Computed values

According to vdW-DF-C09, CdZnSe2 [P63mc] (+3% biaxial strain in the (0001) plane) has an electron band mass of 0.08 m_0.
According to DFT-PBEsol, hexagonal AlLiPI [P63mc] (-2% biaxial strain in the (0001) plane) has a unit cell dimension a of 4.166 Å, a unit-cell parameter c of 13.27 Å, a ρ_calc of 3.193 g/cm³, an average nearest-neighbor distance of 2.404 Å, a shortest Li–neighbor distance in the first coordination shell of 2.410 Å and a maximum distance from Li to its first-shell neighbors of 2.410 Å.
At the RPBE level, tetragonal Mo2Ti2CN [I-4m2] (at 12 GPa) shows a calculated E_g of 0.00 eV.
At the SevenNet-l3i5+D3(BJ) (machine-learned potential) level, tetragonal BiAgO2 [P4mm] (remark: without LO-TO splitting) shows a highest optical phonon frequency at Γ of 390 cm⁻¹.
At the EAM (force field) level, trigonal CuNiCo10 [P3m1] (-1.6% biaxial strain in the (0001) plane) shows a volume per atom of 10.9 Å³/atom.
According to DFT-PBEsol, trigonal Ga6N5P [P3m1] has a ρ_calc of 5.705 g/cm³, an average nearest-neighbor distance of 1.979 Å, a unit cell dimension a of 3.272 Å, a unit-cell parameter c of 16.30 Å and a mean distance between the Ga site and its first-shell neighbors of 1.976 Å.
According to DFT-PBE, LiNbO3-type TiMgO3 [R3c] has a calculated direct gap E_g,dir of 3.658 eV. In the lab, TiMgO3 (R-3) shows a band gap of 3.7 eV (298 K).
At the DFT-PBEsol level, orthorhombic AlMnF5 [Immm] shows a ρ_calc of 3.455 g/cm³, an average nearest-neighbor distance of 1.828 Å, a unit cell dimension a of 3.595 Å, a b lattice parameter of 6.266 Å, a unit-cell parameter c of 7.550 Å and a Mn-site bond length averaged over the 2 nearest neighbours of 1.990 Å. As measured, AlMnF5 (Ama2) has a density of 3.52 g/cm³ (pycnometry).
At the DFT-PBE level, orthorhombic MgSiN2 (+1.6% biaxial strain in the (001) plane) shows a unit cell dimension a of 5.394 Å, a b lattice parameter of 6.599 Å, a unit-cell parameter c of 4.982 Å, a ρ_calc of 3.012 g/cm³, an average nearest-neighbor distance of 1.847 Å and a shortest Mg–neighbor distance in the first coordination shell of 2.097 Å. Measurements on MgSiN2 (Pna21) find a = 5.282, b = 6.459, c = 4.986 Å (293 K, powder XRD, on the paper's own axes). Measurements on unstrained MgSiN2 (Pna21) find a density of 3.12 g/cm³ (X-ray density, X-ray powder diffraction).
According to PBE+U, Li2V3O7 [Fmmm] has a volume per atom of 11.0 Å³/atom.
According to DFT (LDA), monoclinic Cu4AgRh [Cm] has a mean density of states in a window of roughly ±0.2 eV centred on E_F of 0.498 states/eV per atom.
At the DFT-PBEsol level, rhombohedral Hf2InLiO6 [R3] (-1% uniaxial strain along [0001]) shows a calculated E_g of 4.00 eV.
At the PET-MAD-S 1.6 (machine-learned potential) level, rhombohedral WZrCu2O6 [R-3] (remark: without LO-TO splitting) shows a highest optical phonon frequency at Γ of 806 cm⁻¹.
At the DFT-r2SCAN level, rhombohedral TiBiO3 [R-3c] shows a ρ_calc of 8.369 g/cm³, an average nearest-neighbor distance of 2.097 Å, a unit cell dimension a of 5.737 Å, a unit-cell parameter c of 12.73 Å and a Ti-site bond length averaged over the 6 nearest neighbours of 2.024 Å.
At the DFT-PBEsol level, trigonal GaBSb2 [P3m1] shows a volume per atom of 22.7 Å³/atom.
At the DFT-PBE level, monoclinic Co2PdPtGe4 [Pm] shows a unit cell dimension a of 5.471 Å, a b lattice parameter of 3.565 Å, a unit-cell parameter c of 6.165 Å, a ρ_calc of 9.804 g/cm³, an average nearest-neighbor distance of 2.421 Å and a β (conventional cell) of 90.05 °.
According to DFT-PBE, trigonal TiO2 [P3221] (+2.4% biaxial strain in the (0001) plane, other dimensions held) (remark: doubtful) has an electron band mass of 1.18 m_0. When unstrained TiO2 (anatase, I41/amd) is measured, the electron mass is 1 m_e (smallest effective mass, slightly oxygen-deficient).
According to DFT (LDA), MoP2 [C2/m] (-2% uniaxial strain along [010]) has a volume per atom of 14.0 Å³/atom.
At the DFT-PBE level, orthorhombic WNb3Si8 [Immm] shows a volume per atom of 14.5 Å³/atom.
At the DFT-PBEsol level, Cu4Cl3Br [P3m1] (-1.2% uniaxial strain along [1-100]) shows a calculated E_g of 0.53 eV.
According to DFT-PBE, hexagonal Ag3Li [P63/mmc] (+1% biaxial strain in the (0001) plane) has a volume per atom of 17.4 Å³/atom.
At the DFT-PBEsol level, orthorhombic Mo2Ta2Ge3Si5 [Amm2] shows a mean density of states in a window of roughly ±0.4 eV centred on E_F of 0.279 states/eV per atom.
At the DFT-PBE level, trigonal Rb3As5O9 [P31m] (on the lattice of Cs3As5O9) shows an average nearest-neighbor distance of 1.961 Å and a Rb-site bond length averaged over the 7 nearest neighbours of 3.225 Å.
According to DFT-r2SCAN, Ba3GaPO7 [P63mc] has a reciprocal of the direction-averaged inverse hole effective mass of 1.514 m_0.